{"compound": "Mg3HfZrTiN6", "space_group": "C2", "method": "optPBE-vdW", "direction-averaged hole mass m_h (harmonic mean) [m_0]": 0.469, "Voigt–Reuss–Hill shear modulus [GPa]": 136.2, "polycrystalline Young's modulus (Hill) [GPa]": 329.1, "maximum zone-centre phonon frequency ω_max of the modelled cell [cm^-1]": 656.7, "Poisson's ratio (Hill)": 0.208, "polycrystalline longitudinal sound velocity [km/s]": 7.873}
{"compound": "wurtzite MnTe", "space_group": "P63mc", "method": "r²SCAN+rVV10", "remark": "not the ground state", "volume per atom [Å^3/atom]": 31.9, "expt.": "MnTe (P63/mmc): volume 25.70 Å³/atom (300 K, diffraction)"}
{"compound": "Zn₃WN₄", "space_group": "I4̄2m, tetragonal", "method": "GGA-PBEsol", "remark": "without LO-TO splitting", "highest optical phonon frequency at Γ [cm^-1]": 875}
{"compound": "BeZnTe₂", "space_group": "Pmn2₁, orthorhombic", "method": "evGW@r²SCAN", "calculated smallest direct gap [eV]": 2.837}